Simulation summary

Within DFT (PBEsol), WMo2Ti3Ge2Si (Amm2, No. 38) is found to have a density of electronic states g(E) within roughly 0.4 eV on either side of the Fermi level of 0.767 states/eV per atom, a VRH shear modulus G of 83.24 GPa, a VRH Young's modulus of 218.2 GPa, a Γ-point frequency of the computational cell's topmost phonon branch of 463.5 cm^-1, an energy relative to the composition-weighted average of Ti3Mo3Ge2Si and Ti3W3Ge2Si in their P-62m forms of -1.175 meV atom⁻¹ and a νH of 0.311.
Within DFT (r2SCAN), Bi2WO6 (bismuth tungsten oxide) (Aea2, No. 41) (at a pressure of 6 GPa) (remark: without LO-TO splitting) is found to have a highest Γ-point phonon frequency of 1033 cm^-1. In experiments on Bi2WO6 (orthorhombic Aurivillius, Pca21) at ambient pressure, the highest zone-centre phonon is 816 cm⁻¹ (powder, 300 K, Raman).
MnCd2S3 (P63mc, No. 186) was studied in PET-OMat-S (machine-learned potential) (remark: not the ground state), where its second-order elastic constant C44 equals 13.89 GPa, its νH equals 0.366, its speed of sound (longitudinal, polycrystalline) equals 4.252 km/s, its vt (polycrystal) equals 1.953 km/s and its θD from elastic constants equals 224.7 K.
Lu6AlGaN2 (Fm-3m) was studied in PET-OMat-S (machine-learned potential) (remark: without LO-TO splitting), where its highest Γ-point phonon frequency equals 446 cm^-1.